DFT results

Task: estimate the r²SCAN result for tetragonal yttrium oxybromide (YOBr) (P4/nmm, No. 129).
Answer: ΔHf -3.23 eV atom⁻¹

Q: What does r²SCAN give for tetragonal PaNi2Si2 (I4/mmm, No. 139)?
A: The ΔHf is -0.79 eV atom⁻¹.

Q: What does r²SCAN give for TaRhTe2 (P3m1)?
A: The ΔHf is -0.51 eV atom⁻¹.

Task: estimate the r²SCAN result for rhombohedral PrAlH6 (R-3m, No. 166).
Answer: ΔHf -0.38 eV atom⁻¹

Q: What does r²SCAN give for orthorhombic LiGe2N3 (Cmc21, No. 36)?
A: The ΔHf is -0.45 eV atom⁻¹.

Q: What does r²SCAN give for K2MgF4 (I4/mmm)?
A: The ΔHf is -3.40 eV atom⁻¹.

Task: estimate the r²SCAN result for monoclinic Cu5Sn2S7 (C2, No. 5).
Answer: ΔHf -0.44 eV atom⁻¹

Task: estimate the r2SCAN+rVV10 result for zinc aluminate spinel (Fd-3m, No. 227).
Answer: ΔHf -2.95 eV atom⁻¹
In experiments on it, the formation enthalpy is -2071 kJ/mol (298 K).

Task: estimate the r2SCAN+rVV10 result for rhombohedral thallium oxychloride (TlOCl) (R-3m, No. 166).
Answer: ΔHf -0.89 eV atom⁻¹

Q: What does r2SCAN+rVV10 give for trigonal rubidium oxide (Rb2O) (P-3m1, No. 164)?
A: The ΔHf is -1.06 eV atom⁻¹.
Measurements on Rb2O (Fm-3m) find a formation enthalpy of -339 kJ/mol (298 K, Kubaschewski thermochemical tables).

Task: estimate the r2SCAN+rVV10 result for tetragonal TbZrSb (I4/mmm, No. 139).
Answer: ΔHf -0.96 eV atom⁻¹

Task: estimate the r²SCAN result for TiW2B4 (P42/mmc).
Answer: ΔHf -0.68 eV atom⁻¹

Task: estimate the r²SCAN result for monoclinic PbTaF7 (C2/c, No. 15).
Answer: ΔHf -3.20 eV atom⁻¹

Task: estimate the PBE result for LiLa2Ir3 (P63/mmc).
Answer: ΔHf -0.55 eV atom⁻¹

Q: What does r2SCAN+rVV10 give for tetragonal CaRuP (P4/nmm, No. 129)?
A: The ΔHf is -0.92 eV atom⁻¹.

Q: What does r2SCAN+rVV10 give for Cs3S5 (P1)?
A: The ΔHf is -0.93 eV atom⁻¹.

Q: What does r2SCAN+rVV10 give for Rb4K4I7Br (P-43m)?
A: The ΔHf is -1.71 eV atom⁻¹.

Task: estimate the PBE result for CrB-type VB (Cmcm).
Answer: ΔHf -0.86 eV atom⁻¹
Experimentally, it has a formation enthalpy of -138.49 kJ/mol (298 K).

Q: What does r²SCAN give for half-Heusler MgNiSb (F-43m)?
A: The ΔHf is -0.44 eV atom⁻¹.

Task: estimate the vdW-DF-cx result for Al2SnSe4 (C2).
Answer: ΔHf -0.66 eV atom⁻¹

Q: What does r²SCAN give for Heusler Ni2MnSb (Fm-3m)?
A: The ΔHf is -0.19 eV atom⁻¹.

Task: estimate the r2SCAN+U result for tetragonal Sr2NiO4 (I4/mmm, No. 139).
Answer: ΔHf -2.17 eV atom⁻¹

Q: What does r2SCAN+rVV10 give for orthorhombic Er2TeS2 (Immm, No. 71)?
A: The ΔHf is -2.15 eV atom⁻¹.

Q: What does r²SCAN give for 3R-silver cobalt oxide?
A: The ΔHf is -1.00 eV atom⁻¹.

Task: estimate the r²SCAN result for Ca5Y2Se8 (Immm).
Answer: ΔHf -2.27 eV atom⁻¹

Q: What does PBEsol give for tetragonal Mg3Hf3Pd2 (P4/mmm, No. 123)?
A: The ΔHf is -0.39 eV atom⁻¹.

Q: What does r²SCAN give for trigonal Ba3Pd2Tl (P-3m1, No. 164)?
A: The ΔHf is -0.42 eV atom⁻¹.

Task: estimate the r²SCAN result for LiPaO3 (Pm-3m).
Answer: ΔHf -3.10 eV atom⁻¹

Q: What does r²SCAN give for cubic LaMo3B3 (Pm-3n, No. 223)?
A: The ΔHf is 0.15 eV atom⁻¹.

Q: What does r²SCAN give for 1T-RhTe2 (P-3m1)?
A: The ΔHf is -0.43 eV atom⁻¹.

Task: estimate the r2SCAN+D4 result for monoclinic ZrOF (P21/c, No. 14).
Answer: ΔHf -3.43 eV atom⁻¹

Task: estimate the r²SCAN result for hexagonal HfZrAl4 (P63mc, No. 186).
Answer: ΔHf -0.56 eV atom⁻¹